Calculated properties

1. TaVO5 [I4mm]: GGA-PBE average volume per atom 17 A^3/atom; vs measured: TaVO5 (Pnma): volume 16.19 Å³/atom (diffraction)
2. zirconium(IV) silicate [R-3m]: MACE-MPA-0 (machine-learned potential) average volume per atom 10 A^3/atom; vs measured: ZrSiO4 (I41/amd): volume 10.86 Å³/atom (diffraction)
3. B1 lead monosulfide: GGA-PBEsol average volume per atom 26 A^3/atom; vs measured: volume 26.06 Å³/atom (250 K, diffraction)
4. Ca3O2Se [P-3m1]: WC average volume per atom 17 A^3/atom
5. T1-pentamolybdenum trisilicide: LDA average volume per atom 14 A^3/atom; vs measured: volume 14.17 Å³/atom (diffraction)
6. cristobalite-type BAsO4 [I-4], +3% biaxial strain in the (110) plane: PET-MAD-S 1.6+D3(BJ) (machine-learned potential) average volume per atom 12 A^3/atom; vs measured: unstrained BAsO4 (I-4): volume 11.26 Å³/atom (diffraction)
7. MoRu [P4/mmm]: PET-OMat-S (machine-learned potential) average volume per atom 15 A^3/atom
8. TiPdSi2 [P21/m], at 9 GPa: GGA-PBEsol average volume per atom 14 A^3/atom
9. PF4Cl [P4/nmm]: LDA average volume per atom 14 A^3/atom
10. PtHg2 [Fm-3m]: PET-OMat-S (machine-learned potential) average volume per atom 23 A^3/atom; vs measured: PtHg2 (P4/mmm): volume 21.33 Å³/atom (diffraction)
11. Ti2Mn6AgO13 [R-3]: PBE+U average volume per atom 12 A^3/atom
12. cubic caesium lead chloride: CHGNet 0.3.0 (machine-learned potential) average volume per atom 38 A^3/atom; vs measured: volume 35.22 Å³/atom (diffraction)
13. HgCdSTe [R3m]: GGA-PBE average volume per atom 31 A^3/atom
14. fluorite-type cobalt disilicide: r²SCAN average volume per atom 12 A^3/atom; vs measured: volume 12.87 Å³/atom (diffraction)
15. Cd4Zn2SeS5 [P3m1]: MACE-MPA-0+D3(BJ) (machine-learned potential) average volume per atom 24 A^3/atom
16. Co3NiSi8 [Cmmm], +1% biaxial strain in the (001) plane: GFN1-xTB (tight binding) average volume per atom 14 A^3/atom